When a neutral oxygen vacancy ($\mathrm{V_{O}}$) (site 1 of 2) in MgZnO$_{2}$ in Cmmm, no. 65 (32-atom supercell) is calculated with DFT-PBE, the computed largest energy gap near the Fermi level is 1.936 eV and the computed E$_{gap}$ (HOMO-LUMO) is 1.936 eV. As measured, MgZnO2 (alloy, P63mc) has a band gap of 4.5 eV (film).

When neutral magnesium on the cadmium site ($\mathrm{Mg_{Cd}}$) (site 2 of 2) in MgCd$_{2}$ZnO$_{4}$ in R3m, no. 160 (32-atom supercell) is calculated with optB88-vdW, the computed largest energy gap near the Fermi level is 0.473 eV and the computed E$_{gap}$ (HOMO-LUMO) is 0.473 eV.

We ran DFT (r2SCAN) on a gallium dopant on an aluminum site ($\mathrm{Ga_{Al}}$) in rhombohedral aluminium fluoride (1 out of 8) (remark: doubtful) and found that its computed largest energy gap near the Fermi level is 8.239 eV and its computed E$_{gap}$ (HOMO-LUMO) is 8.239 eV. In experiments on undoped AlF3 (R-3c), the band gap is 11.0 eV (approximate value).

When a neutral indium vacancy ($\mathrm{V_{In}}$) (site 2 of 2) in InGaAlN$_{3}$ in P3m1, no. 156 (36-atom supercell) is calculated with r2SCAN+D3(BJ), the computed largest energy gap near the Fermi level is 0.332 eV and the computed E$_{gap}$ (HOMO-LUMO) is 0.000 eV.